Simulation summary

Formula, Space group, System, Theory, Remark, Result, experimental value
gadolinium orthoferrite (GdFeO3), -, -, DFT-HSE06, -, m_spin(Gd) 6.87 μB; m_spin(Fe) 3.98 μB, -
orthorhombic perovskite ScAlO3, -, -, revTPSS, -, C33 385 GPa; C44 122 GPa; C66 161 GPa, -
BaTiSi3O9, P-6c2, -, vdW-DF3-opt2, -, C33 212 GPa; C44 54.9 GPa; C66 59.4 GPa, -
LaIn3, Pm-3m, -, DFT-PBEsol, -, heat of formation -0.52 eV/atom, "formation enthalpy -209 kJ/mol (AuCu3 type, 298 K, calorimetry)"
Nb3Se5Cl7, P2_1/m, -, vdW-DF3-opt2, -, lattice constant a 7.549 angstrom; cell length b 12.627 angstrom; c-axis lattice parameter 8.025 angstrom; lattice angle β 106.91 deg, -
rock-salt KCl, -, -, "PET-OMAD, harmonic, on a structure that the potential relaxed and DFT didn't", -, ω_TO(Γ) 136 cm-1, zone-centre TO phonon 138 cm⁻¹ (Raman scattering)
BaCuSeF, P4/nmm, structure relaxed at the r²SCAN level, HISS, -, theoretical smallest direct gap 2.95 eV, "band gap 3.0 eV (298 K, bulk sample, undoped)"
RbTi2(PO4)3, R-3c, -, DFT (LDA), -, lattice constant a 8.285 angstrom; c-axis lattice parameter 23.363 angstrom, "a = 8.35, c = 23.43 Å (rhombohedral)"
perovskite YTiO3, Pnma, -, SCAN, -, theoretical smallest direct gap 0.34 eV, "band gap 1.0 eV (perovskite, Mott insulator)"
C15 ScNi2, -, -, r2SCAN+D3, -, volume per atom 13.2 Å3/atom, volume 13.72 Å³/atom (diffraction)
Y5Pb3, P6_3/mcm, -, BEEF-vdW, -, lattice constant a 9.105 angstrom; c-axis lattice parameter 6.655 angstrom, -
perovskite KMgF3, Pm-3m, -, revTPSS, -, heat of formation -3.26 eV/atom, -
CaNb2O6, Pbcn, -, PBE0, -, high-frequency dielectric constant ε_∞ 4.05, -
Tl2Hg3Se4, C2/c, geometry from r2SCAN plus rVV10 nonlocal correlation, HSE06 with spin-orbit coupling, -, theoretical band gap 1.74 eV, optical gap 1.57 eV (at an unstated temperature)
β-CdP2, -, -, DFT-PBEsol, -, volume per atom 22.8 Å3/atom, volume 23.04 Å³/atom (diffraction)
NaAlGe, P4/nmm, -, PBE0, -, volume per atom 21.2 Å3/atom, volume 21.46 Å³/atom (diffraction)
alpha-NiS, P63/mmc, -, AM05, -, C33 246 GPa; C44 12.3 GPa; C66 23.9 GPa, -
Ce3Pd3Bi4, I-43d, -, vdW-DF3-opt2, -, lattice constant a 9.978 angstrom, "a = 10.058 Å (cubic Y3Sb4Au3 type, XRD)"
C15 TaCo2, Fd-3m, -, rVV10, -, lattice constant a 6.763 angstrom, "a = 6.761 Å (C15, 298 K)"
BaTi5O11, P21/c, -, PBE0, "of the electrons alone, at long wavelengths", index of refraction 2.21; Δn 0.0613, -
BaFe12O19, P63/mmc, -, DFT-PBE, -, volume per atom 10.9 Å3/atom, volume 10.55 Å³/atom (diffraction)
1T-CrTe2, -, -, B3LYP, -, heat of formation -0.31 eV/atom, -
LaB6, Pm-3m, -, B3LYP, -, C33 470 GPa; C44 87.6 GPa; C66 87.6 GPa, "C44 84 GPa (single crystal, 200 K, ultrasonic)"
spinel FeCr2S4, Fd-3m, -, r2SCANh, -, m_spin(Fe) 3.39 μB; m_spin(Cr) 2.77 μB, "ordered moment 4.2 μB (powder, for Fe, neutron diffraction), ordered moment 2.9 μB (for Cr, at 4.2 K, by neutron diffraction, on a powder)"
K3Ta2AsSe11, Cc, -, PBE0, -, lattice constant a 15.116 angstrom; cell length b 13.404 angstrom; c-axis lattice parameter 10.083 angstrom; lattice angle β 99.44 deg, -
CaTaO2N, Pmc21, -, rVV10, -, heat of formation -2.60 eV/atom, -
orthorhombic perovskite NaMnF3, -, -, r2SCAN+rVV10, -, atomization energy per atom 4.41 eV/atom, -
FeSiO3, Pbca, -, HSE06+D3, D3 may have made this false, m_spin(Fe) 3.47 μB, -
Ag2PdO2, Immm, -, vdW-DF2, -, lattice constant a 3.150 angstrom; cell length b 4.684 angstrom; c-axis lattice parameter 10.572 angstrom, "a = 3.008 Å (X-ray powder diffraction, on the paper's own axes)"
Cu2MnIn, Fm-3m, -, "PET-OMat (a learned potential that was trained on PBE), at its own relaxed structure and not DFT's", -, heat of formation 0.08 eV/atom, -
cubic MnV2O4, -, -, SCAN, -, heat of formation -2.50 eV/atom, -
B2 ZrIr, -, -, rVV10, -, volume per atom 18.5 Å3/atom, volume 18.26 Å³/atom (diffraction)